| Crystal | Symmetry | Case | Functional | Remark | Result | measured |
|---|---|---|---|---|---|---|
| monoclinic ZrMgNa2S4 | P2/m | - | DFT-r2SCAN | - | theoretical density 2.987 g/cc; average nearest-neighbor distance 2.642 Å; unit-cell parameter a 6.510 Å; unit-cell edge length b 3.771 Å; c-axis lattice parameter 6.909 Å; cell angle beta (conventional cell) 108.3 degrees | - |
| tetragonal TiGeO4 | I-4m2 | +2% biaxial (001) strain at constant perpendicular cell length | DFT-r2SCAN | - | elastic strain energy 11.68 meV per atom; mean in-plane stress (negative in compression) 8.575 GPa | - |
| LuScAs2O8 | I-4m2 | - | DFT-PBEsol | - | Hill-averaged shear modulus GH 67.57 GPa; Young's modulus E in the Hill approximation 176.1 GPa; single-crystal elastic constant C11 253.6 GPa; single-crystal elastic constant C12 50.35 GPa; single-crystal elastic constant C13 105.2 GPa | - |
| 2H-GaP | - | - | DFT-HSE06 | doubtful: it includes the strain energy of another functional's geometry | E_f -0.50 eV per atom | GaP (sphalerite, F-43m): formation enthalpy = -24.8 kcal/mol (298 K, from cell with red phosphorus, emf) |
| Ti3N2 | R-3c | - | DFT-PBEsol | - | electron-phonon resistivity at 300 K 33.5 μΩ cm | - |
| GaAsSiO | P4/nmm | - | DFT-PBEsol | without LO-TO splitting | maximum zone-center phonon frequency (no LO-TO splitting) 633 cm^-1 | - |
| rhombohedral InB3As2Sb2 | R3m | - | PET-MAD-S 1.6 (machine-learned potential) | without LO-TO splitting | maximum zone-center phonon frequency (no LO-TO splitting) 642 cm^-1 | - |
| orthorhombic AlCo3Mn2 | Cmmm | +2.25% isotropic strain within the (100) plane | WC | - | theoretical band-gap energy 0.00 eV | - |
| rhombohedral Al7InAs5Sb3 | R3m | - | DFT (LDA) | doubtful: it includes the strain energy of another functional's geometry | E_f -0.32 eV per atom | - |
| triclinic Ga2SeS3 | P1 | - | DFT-HSE06 | - | V/N 23.9 Å³ per atom | - |
| hexagonal CuBiO2 | P63/mmc | - | DFT-PBEsol | - | reciprocal of the direction-averaged inverse hole effective mass 1.526 m_e; median energy of optical transitions 4.597 eV | - |
| KNa2Sb | R3m | - | OFR2 | - | average electron effective mass 0.11 m_e | - |
| monoclinic GaIn3Y4Se2 | Pm | - | WC | - | density of states N(E) averaged over approximately EF ± 0.2 eV 0.243 states/eV per atom | - |
| CuIn2PSe2 | I-4m2 | - | PET-OMAD-S (machine-learned potential) | - | Hill-averaged shear modulus GH 23.85 GPa; Young's modulus E in the Hill approximation 63.35 GPa; single-crystal elastic constant C11 102.0 GPa; single-crystal elastic constant C12 32.65 GPa; single-crystal elastic constant C13 51.57 GPa; single-crystal elastic constant C33 77.96 GPa | - |
| triclinic H2InI5 | P1 | - | PBEsol+D3(BJ) | - | V/N 30.8 Å³ per atom | - |
| rhombohedral Ga2Zn2Pt2Ag | R-3m | - | TM | doubtful: it includes the strain energy of another functional's geometry | E_f -0.39 eV per atom | - |
| trigonal Zn3HgSe2Te2 | P3m1 | [11-20] axis strained by +3%, remaining dimensions unchanged | DFT-r2SCAN | without LO-TO splitting | maximum zone-center phonon frequency (no LO-TO splitting) 211 cm^-1 | - |
| rhombohedral SnGeBi2S5 | R3m | - | rVV10 | - | V/N 26.0 Å³ per atom | - |
| cubic OsSrK2O6 | Fm-3m | - | DFT-HSE06 | - | theoretical lowest direct band-gap energy E_dir 2.166 eV | - |
| orthorhombic V3C4 | Immm | fixed V3B4 cell | PET-OMAD-S (machine-learned potential) | without LO-TO splitting | maximum zone-center phonon frequency (no LO-TO splitting) 986 cm^-1 | - |
| orthorhombic NaO | Cmce | - | PET-OMat-S (machine-learned potential) | - | V/N 13.5 Å³ per atom | NaO (P-62m): volume = 12.48 Å³/atom (diffraction) |
| GaAl2P2Sb | Imm2 | - | PET-OMat-S (machine-learned potential) | - | Debye temperature derived from elastic moduli 370.4 K | - |
| cubic V4SiSe8 | F-43m | - | DFT-r2SCAN | - | V/N 20.0 Å³ per atom | - |
| triclinic In2Rb2SiGe3O12 | P1 | fixed K2In2SiGe3O12 cell | DFT-PBEsol | without LO-TO splitting | maximum zone-center phonon frequency (no LO-TO splitting) 964 cm^-1 | - |
| tetragonal MgNaAsO4 | I-4 | - | MACE-MPA-0 (machine-learned potential) | - | V/N 16.0 Å³ per atom | - |
| hexagonal Sc2SbTe | P-6m2 | - | DFT-HSE06 | - | density of states N(E) averaged over approximately EF ± 0.2 eV 0.377 states/eV per atom; ⟨vF⟩ 5.296 10⁵ m/s | - |
| trigonal BiIn4 | P-3m1 | [1-100] axis strained by +1.6%, remaining dimensions unchanged | DFT-PBEsol | - | theoretical band-gap energy 0.00 eV | - |
| cubic TiGe | P213 | - | DFT-HSE06 | - | lowest optical phonon frequency at Γ (imaginary shown as negative) 21.70 cm^-1 | - |
| ZnTiIrGa | F-43m | on the lattice of MgTiIrGa | DFT-HSE06 | - | average nearest-neighbor distance 2.680 Å; average distance from the Zn site to its 8 nearest neighbors 2.680 Å | - |
| tetragonal GaInLi2Te4 | I-4 | - | r2SCAN+D3(BJ) | - | reciprocal of the direction-averaged inverse hole effective mass 0.411 m_e | - |
| tetragonal CaSrO2 | P4/nmm | superlattice with 4/4 periodicity | RS-DDH | - | theoretical band-gap energy 5.69 eV | - |
| trigonal YSbO2S | P3m1 | - | DFT-PBEsol | - | static k value 41.9 | - |